Calculated properties

Formula  Symmetry  System  observed  Functional  Remark  Result
cobalt digermanide  Fm3̄m  -  -  BLYP  doubtful: it includes the strain energy of another functional's geometry  formation energy 0.10 eV/atom
BaRuIrGe2  I-4m2  -  -  HSE06  -  calculated band gap 0.00 eV
ordered Hf₀.₅Zr₀.₅Zn  P4mm  -  -  PBEsol  -  resistivity times mean free path, ρλ (mean over directions) 12.10 10⁻¹⁶ Ω m²; resistivity times mean free path, ρλ (in the basal plane) 9.213 10⁻¹⁶ Ω m²; resistivity times mean free path, ρλ (along c) 32.32 10⁻¹⁶ Ω m²; Poisson's ratio (Hill average) 0.305; longitudinal speed of sound in a polycrystal 4.277 km/s; transverse speed of sound in a polycrystal 2.266 km/s
trigonal selenium  -  -  volume = 27.26 Å³/atom (diffraction)  r2SCAN+rVV10  -  volume 26.9 Å³/atom
LaZnAs  P63/mmc  -  -  optB88-vdW  doubtful: the pseudopotential, basis or grid may have caused an error  lowest optical phonon at the zone centre (negative if imaginary) 66.17 cm⁻¹
TaNi₅ intermetallic  P6̄2m  under uniaxial strain of -4.5% in the [0001] direction  -  r²SCAN  -  lattice constant a 4.495 Å; lattice constant c 3.875 Å; density 11.62 g/cm³; mean distance to the nearest neighbour 2.432 Å; shortest distance from Ni to its first shell of neighbours 2.412 Å; longest distance from Ni to its first shell of neighbours 2.828 Å
AuIn intermetallic  Pnma  -  -  LDA  -  density of states within about 0.2 eV of the Fermi level 0.300 states/eV per atom
SrSbAs  Cmcm  lattice parameters set to SrBiAs values  -  optB86b-vdW  doubtful  density of states within about 0.2 eV of the Fermi level 0.329 states/eV per atom
beryllium cadmium mercury sulfide (BeCdHgS₃)  Cm  -  -  HISS  -  calculated band gap 2.52 eV
Bi2VSbO8  I-4  at 20 GPa  -  PBEsol  -  lowest optical phonon at the zone centre (negative if imaginary) 28.50 cm⁻¹; mean electronic relative permittivity 7.260; long-wavelength refractive index (mean over directions) 2.694; birefringence (extraordinary less ordinary index) -0.111
SbGeSi6  R3  -  -  PET-OMat-S (machine-learned potential)  -  elastic constant C44 38.65 GPa; Poisson's ratio (Hill average) 0.283; longitudinal speed of sound in a polycrystal 5.375 km/s; transverse speed of sound in a polycrystal 2.958 km/s; elastic Debye temperature 358.9 K
K2NiF4-type MgRb₂F₄  -  under uniaxial strain of +1% in the [100] direction  -  AM05  -  volume 16.6 Å³/atom
InB₄N₃As₂  R3m  -  -  MACE-MPA-0 (machine-learned potential)  doubtful: it relaxed to a cell whose proportions differ from the given one's by over 8%  volume 10.7 Å³/atom
Sc2TeS  P63/mmc  -  -  r²SCAN  -  density of states within about 0.2 eV of the Fermi level 0.347 states/eV per atom
Ru₃Ga intermetallic  I4/mmm  -  -  PBEsol  -  bulk modulus 275 GPa
In3Ga2P2Sb3  C2  -  -  PET-MAD-S 1.6 (machine-learned potential)  -  volume 28.5 Å³/atom
barium cadmium hydride (Ba₂CdH₆)  Fm3̄m  -  -  r²SCAN  -  static dielectric constant 20.4
YCu₄Al₂ intermetallic  I4/mmm  -  -  PBEsol  without LO-TO splitting  highest zone-center phonon 479 cm-1
Sc₃CPb  Pm3̄m  -  -  WC  -  calculated band gap 0.00 eV
Pt₂CuLi intermetallic  Pmmm  -  -  MACE-MPA-0 (machine-learned potential)  without LO-TO splitting  highest zone-center phonon 384 cm-1
In2GaAlP4  Cm  -  -  r²SCAN  -  volume 23.0 Å³/atom
calcium vanadium nitride (Ca₃VN₃)  Cmcm  -  -  HSE06  -  calculated smallest direct gap 1.896 eV
Si₄C₃Ge  P4̄3m  +3% (001) biaxial strain, out-of-plane dimension fixed  -  LDA  -  energy relative to the unstrained cell 25.94 meV/atom; mean in-plane stress, positive in tension 10.68 GPa
VTa₂ intermetallic  I4/mmm  -  -  PET-OMat-S (machine-learned potential)  -  formation energy 0.03 eV/atom